alpha-Zn3P2 (P42/nmc): calculated and measured properties

Highest zone-center phonon (calculated without LO-TO splitting)
- calculated, PET-OMat-S (machine-learned potential): 337.9 cm⁻¹
- calculated, DFT (r2SCAN): 357 cm⁻¹
- calculated, DFT-PBE: 342.5 cm⁻¹
- measured: 363 cm⁻¹ (single crystal, 295 K, polarised Raman scattering)
- measured: 362 cm⁻¹ (Raman scattering)

Band gap
- calculated, revTPSS: 0.33 eV
- calculated, vdW-DF-cx: 0.27 eV
- calculated, mTASK: 1.11 eV
- calculated, hybrid DFT (HSE06): 1.17 eV
- calculated, DFT (LDA): 0.20 eV
- calculated, DFT-PBEsol: 0.24 eV
- calculated, GW (G0W0@r²SCAN): 0.99 eV
- calculated, mBJ, on the r²SCAN structure: 1.24 eV
- calculated, evGW0, on the r²SCAN structure: 1.29 eV
- calculated, DD-r²SCANH with spin-orbit coupling, on the r²SCAN structure: 1.13 eV
- calculated, DFT (r2SCAN): 0.68 eV
- calculated, DFT-PBE: 0.31 eV
- calculated, GLLB-SC, on the r²SCAN structure: 0.64 eV
- calculated, mBJ: 1.31 eV
- measured: 1.5 eV (tetragonal, direct)

Debye temperature
- calculated, r²SCAN+rVV10: 363 K
- calculated, r²SCAN+D3: 367 K
- calculated, LAK: 370 K
- calculated, r²SCAN+D4: 366 K
- calculated, BEEF-vdW: 329 K
- calculated, optB88-vdW: 317 K
- calculated, PBE0: 364 K
- calculated, SCAN: 363 K
- calculated, hybrid DFT (HSE06): 362 K
- calculated, r²SCAN0: 380 K
- calculated, AM05: 346 K
- calculated, DFT (r2SCAN): 363 K
- calculated, revPBE: 337 K
- calculated, DFT-PBE: 338 K
- measured: 369 K (tetragonal, 160 K)
- measured: 320 K (tetragonal)

Young's modulus
- calculated, r²SCAN+rVV10: 101 GPa
- calculated, DFT (r2SCAN): 100 GPa
- measured: 98 GPa (polycrystal, ultrasonic wave velocities)
- measured: 76.4 GPa (polycrystal, ultrasonic wave velocities)

Longitudinal speed of sound
- calculated, DFT (r2SCAN): 5.19 km/s
- calculated, revPBE: 4.83 km/s
- calculated, AM05: 5.1 km/s
- calculated, r²SCAN+D4: 5.23 km/s
- calculated, RPBE: 4.8 km/s
- calculated, DFT-PBE: 4.9 km/s
- calculated, SCAN: 5.24 km/s
- calculated, r²SCAN+D3: 5.25 km/s
- calculated, BEEF-vdW: 4.69 km/s
- calculated, LAK: 5.29 km/s
- calculated, r²SCAN+rVV10: 5.22 km/s
- calculated, optB88-vdW: 4.78 km/s
- measured: 5290 m/s, or 5.29 km/s (polycrystal, ultrasonic)
- measured: 5181 m/s, or 5.181 km/s (polycrystal, ultrasonic)